Calculated properties

| Crystal | Space group | Method | Remark | Volume per atom [Å^3/atom] | experiment |
|---|---|---|---|---|---|
| tetragonal ZrVCu2Ga4 | P4mm | MACE-MPA-0 (machine-learned potential) | - | 16 | - |
| monoclinic Ba2HfSe4 | P2_1/m | DFT-HSE06 | - | 34 | - |
| RbKAu2 | Amm2 | DFT-PBEsol | - | 33 | - |
| Nb3HfO8 | Pmmm | SevenNet-0 (machine-learned potential) | - | 12 | - |
| CrCoPt2 | I4/mmm | DFT-r2SCAN | not the ground state | 14 | CrCoPt2 (P4/mmm): volume 13.66 Å³/atom (diffraction) |
| LaPd2SbP | P4/nmm | PET-OMat-S (machine-learned potential) | - | 21 | - |
| LiCdPSe4 | I-4 | MACE-MPA-0 (machine-learned potential) | - | 28 | - |
| rhombohedral RhCo4 | R-3m | MACE-MPA-0 (machine-learned potential) | - | 12 | - |